C12: theory against experiment

### BaFCl (P4/nmm)
| source | value | notes |
|---|---|---|
| SevenNet-l3i5 (machine-learned potential) | 19.55 GPa | calculated |
| DFT-LDA | 32.98 GPa | calculated |
| lab | 28.2 GPa | sound velocities |

### hexagonal close-packed Ru
| source | value | notes |
|---|---|---|
| optB88-vdW | 184 GPa | calculated |
| r2SCAN meta-GGA | 200 GPa | calculated |
| revTPSS | 206 GPa | calculated |
| HSE06 hybrid DFT | 210 GPa | calculated |
| DFT (PBE) | 183 GPa | calculated |
| lab | 187.8 GPa | hcp, single crystal, 298 K |
| lab | 188 GPa | hexagonal, single crystal, 298 K |
| lab | 187.4 GPa | hexagonal, single crystal, 293 K, ultrasonic |
| lab | 187.2 GPa | - |

### Li2O (Fm-3m)
| source | value | notes |
|---|---|---|
| PBE0 | 22.4 GPa | calculated |
| DFT-LDA | 26.63 GPa | calculated |
| HSE06 hybrid DFT | 22.5 GPa | calculated |
| DFT (PBEsol) | 21.61 GPa | calculated |
| DFT (PBE) | 17.98 GPa | calculated |
| lab | 25 GPa | - |
| lab | 21.5 GPa | 300 K, inelastic neutron scattering |

### C40 TaSi2 (P6422)
| source | value | notes |
|---|---|---|
| r2SCAN meta-GGA | 75.71 GPa | calculated |
| DFT (PBEsol) | 83 GPa | calculated |
| HSEsol | 88.28 GPa | calculated |
| HSE06 hybrid DFT | 84.28 GPa | calculated |
| DFT (PBE) | 76.57 GPa | calculated |
| lab | 78.4 GPa | resonant ultrasound spectroscopy |

### delafossite CuFeO2 (R-3m)
| source | value | notes |
|---|---|---|
| r²SCAN+U | 82.7 GPa | calculated |
| lab | 110 GPa | 100 K, ultrasonic sound velocity |

### TlInSe2 (I4/mcm)
| source | value | notes |
|---|---|---|
| DFT-LDA | 22.08 GPa | calculated |
| PET-OMat-S (machine-learned potential) | 13.88 GPa | calculated |
| r2SCAN meta-GGA | 16.85 GPa | calculated |
| DFT (PBE) | 15.03 GPa | calculated |
| lab | 12.59 GPa | single crystal, ultrasonic pulse-echo overlap |

### beta-Sn (I41/amd)
| source | value | notes |
|---|---|---|
| PET-OMAD-S (machine-learned potential) | 63.56 GPa | calculated |
| DFT-LDA | 56.22 GPa | calculated |
| MACE-MPA-0 (machine-learned potential) | 42.58 GPa | calculated |
| DFT (PBEsol) | 73.61 GPa | calculated |
| r2SCAN meta-GGA | 51.16 GPa | calculated |
| lab | 58.5 GPa | β (white tin), tetragonal, single crystal, 301 K, adiabatic |
| lab | 59.9 GPa | β (body-centered tetragonal) |
| lab | 61.56 GPa | white tin, single crystal, 288 K |

### zircon DyVO4
| source | value | notes |
|---|---|---|
| HSE06 hybrid DFT | 47.3 GPa | calculated |
| DFT (PBEsol) | 51.4 GPa | calculated |
| r2SCAN meta-GGA | 50.9 GPa | calculated |
| DFT (PBE) | 44.6 GPa | calculated |
| optB88-vdW | 49.6 GPa | calculated |
| lab | 50 GPa | - |

### Os (P63/mmc)
| source | value | notes |
|---|---|---|
| DFT-LDA | 254 GPa | calculated |
| DFT (PBEsol) | 251.6 GPa | calculated |
| r²SCAN+rVV10 | 247 GPa | calculated |
| PBE0 | 243 GPa | calculated |
| r2SCAN meta-GGA | 242 GPa | calculated |
| lab | 229.9 GPa | single crystal, 300 K |

### hcp Sc (P63/mmc)
| source | value | notes |
|---|---|---|
| DFT (PBEsol) | 39.04 GPa | calculated |
| PBE0 | 44.9 GPa | calculated |
| r2SCAN meta-GGA | 43.83 GPa | calculated |
| DFT-LDA | 40.6 GPa | calculated |
| HSE06 hybrid DFT | 46.4 GPa | calculated |
| lab | 39.7 GPa | single crystal |

### NaCl-type KI
| source | value | notes |
|---|---|---|
| r2SCAN meta-GGA | 3.4 GPa | calculated |
| HSE06 hybrid DFT | 3.8 GPa | calculated |
| PBE+D3(BJ) | 2.86 GPa | calculated |
| DFT (PBEsol) | 3.48 GPa | calculated |
| PBE0 | 3.7 GPa | calculated |
| lab | 4.3 GPa | cubic, single crystal, 298 K |
| lab | 4.5 GPa | 295 K |
| lab | 4.1 GPa | NaCl structure, 298 K, adiabatic |

### sillenite Bi12TiO20
| source | value | notes |
|---|---|---|
| PBE0 | 25.4 GPa | calculated |
| DFT (PBE) | 22.6 GPa | calculated |
| DFT (PBEsol) | 28 GPa | calculated |
| DFT-LDA | 32.9 GPa | calculated |
| HSE06 hybrid DFT | 24.9 GPa | calculated |
| lab | 28 GPa | 295 K |
| lab | 26 GPa | 295 K, piezoelectric resonance |

### BN (F-43m)
| source | value | notes |
|---|---|---|
| r²SCANh | 181 GPa | calculated |
| DFT (PBE) | 169 GPa | calculated |
| DFT (PBEsol) | 182.4 GPa | calculated |
| r2SCAN meta-GGA | 176.1 GPa | calculated |
| PBE0 | 186 GPa | calculated |
| lab | 190 GPa | cubic (c-BN) |

### sphalerite (ZnS)
| source | value | notes |
|---|---|---|
| DFT-LDA | 70.58 GPa | calculated |
| PET-MAD-S 1.6+D3(BJ) (machine-learned potential) | 64.25 GPa | calculated |
| PBEsol+D3(BJ) | 70.76 GPa | calculated |
| lab | 64.8 GPa | cubic (-43m), single crystal |
| lab | 65.34 GPa | cubic, single crystal, 298 K, constant E |
| lab | 66.64 GPa | cubic, single crystal, 77 K, constant E |
| lab | 65.3 GPa | cubic, 293 K |

### rutile GeO2 (P42/mnm)
| source | value | notes |
|---|---|---|
| PBE0 | 182 GPa | calculated |
| DFT (PBEsol) | 172.1 GPa | calculated |
| r2SCAN meta-GGA | 187 GPa | calculated |
| PBEsol+D3(BJ) | 211.8 GPa | calculated |
| DFT-LDA | 197 GPa | calculated |
| lab | 188.2 GPa | single crystal, ultrasonics |

### β-HgS (F-43m)
| source | value | notes |
|---|---|---|
| SG4 | 54.03 GPa | calculated |
| DFT (PBE) | 45.31 GPa | calculated |
| DFT-LDA | 61.28 GPa | calculated |
| r2SCAN meta-GGA | 53.19 GPa | calculated |
| DFT (PBEsol) | 54.69 GPa | calculated |
| lab | 62.2 GPa | β, 300 K |